Computed values

1. SnSi3 (space group Cmcm), neutral Si vacancy (next to 2 Si and 2 Sn), 32-atom cell: r²SCAN average outward breathing displacement of the defect's nearest neighbours -0.160 Å, maximum change in position of a host atom 0.425 Å
2. TaWO4 (space group Cmmm), (010) surface, 10.6 Å film: PBE (remark: doubtful) DOS near E_F (about ±0.2 eV) 0.427 states/eV per atom
3. intermetallic MnFeCo (space group I4mm, tetragonal), substitutional gold on the cobalt site (AuCo), 11.1% Au-doped: PBEsol (remark: doubtful) DOS near E_F (about ±0.4 eV) 1.394 states/eV per atom, spin polarisation near the Fermi level -14.07 %, total magnetization of the cell 8.363 μB, largest atomic spin magnetic moment 1.704 μB
4. NbP (space group I41md), (110) surface, 4.7 Å film: r²SCAN ⟨d_NN⟩ 2.488 Å, slab thickness between the outermost nuclei 3.806 Å, shortest interatomic distance 2.446 Å
5. PtPdGe2 (space group Pmc21), (010) surface, 12.3 Å film: BLYP work function 4.31 eV
6. sulvanite copper niobium sulfide: PBEsol length of lattice vector a 5.413 Å; vs measured: a = 5.501 Å (powder XRD)
7. Ti₃Sn₂Sb₂ (titanium tin antimonide) (space group C2/m, monoclinic), (110) face, t_film = 8.0 Å: PBE work function 3.83 eV
8. perovskite potassium magnesium fluoride (space group Pm3̄m, cubic), substitutional copper on the magnesium site (CuMg), 25% Cu-doped: PBE+D3(BJ) total magnetization of the cell 1 μB, largest atomic spin magnetic moment 0.764 μB
9. intermetallic Mn₃Sn (space group P6₃/mmc, hexagonal): PBEsol (remark: doubtful) DOS near E_F (about ±0.2 eV) 0.975 states/eV per atom, spin polarisation near the Fermi level 17.75 %
10. rh-indium oxide, (0001) face, t_film = 7.3 Å: r²SCAN+D4 surface energy per unit area 1.44 J m⁻²
11. intermetallic Ti₄Fe₅CoGa₂ (space group Amm2, orthorhombic): r²SCAN (remark: doubtful) calculated energy gap 0.00 eV
12. E-phase NiSiTi, (010) face, t_film = 5.4 Å: MACE-MPA-0 (machine-learned potential) surface energy per unit area 2.38 J m⁻²
13. F₂PbS₂Zr (space group P4mm, tetragonal), sheet, N = 3 layers: LDA (remark: doubtful) work function 7.11 eV
14. WMoCuAl5 (space group P4/mmm), Sn substituting for Al (next to 8 Al and 4 W), 1 in 20: PBEsol DOS near E_F (about ±0.4 eV) 0.217 states/eV per atom
15. CdHgPbSe₆Zn₃ (space group Cm, monoclinic): PET-MAD-S 1.6 (machine-learned potential) enthalpy of formation -0.65 eV per atom
16. InAlN2 (space group R3m), (11-20) surface, 8.3 Å film: HSE06@PBE calculated direct band gap 1.893 eV; vs measured: Al0.5In0.5N (alloy, wurtzite, P63mc): optical gap 2.56 eV (film, sputtered on sapphire, degenerate n-type 10^20-10^21 cm-3, Burstein-Moss shifted)
17. W4SSe7 (space group Cm), sheet, 2 layers: HSE06@PBE calculated energy gap 1.80 eV
18. In₂Al₃Sb₅ (indium aluminum antimonide) (space group Imm2, orthorhombic): PET-MAD-S 1.6 (machine-learned potential) Hill shear modulus 24.09 GPa, Hill-averaged Young's modulus 61.80 GPa, highest Gamma-point phonon wavenumber of the calculated cell 316.4 cm-1, VRH Poisson's ratio 0.283, Vickers hardness H_V from an empirical formula 3.637 GPa, polycrystalline longitudinal elastic wave velocity v_l 4.055 km s⁻¹
19. B2 AlNi (space group Pm3̄m, cubic), (110) face, t_film = 16.4 Å: PBE DOS near E_F (about ±0.2 eV) 0.462 states/eV per atom
20. ZrAgGe (zirconium silver germanide) (space group I4/mmm, tetragonal), (001) face, t_film = 21.5 Å: PBEsol surface energy per unit area 1.68 J m⁻²
21. TaNbN₂ (tantalum niobium nitride), (10-10) film, thickness ~10 Å, P replacing the outermost N atoms: PW91 calculated energy gap 0.00 eV
22. tetragonal WSi2 (space group I4/mmm), (100) surface, 6.5 Å film: PET-OMat-S (machine-learned potential) surface energy per unit area 2.59 J m⁻²
23. As₂Ga₃Sb (space group Cc, monoclinic), (010) face, t_film = 10.7 Å: HSE06@PBE calculated energy gap 1.37 eV
24. Ge₇Si₅Sn₂ (space group Imm2, orthorhombic), neutral interstitial hydrogen atom (Hᵢ), 28 atoms per supercell, pure elements as reference: PET-MAD-S 1.6 (machine-learned potential) ΔE_f 1.53 eV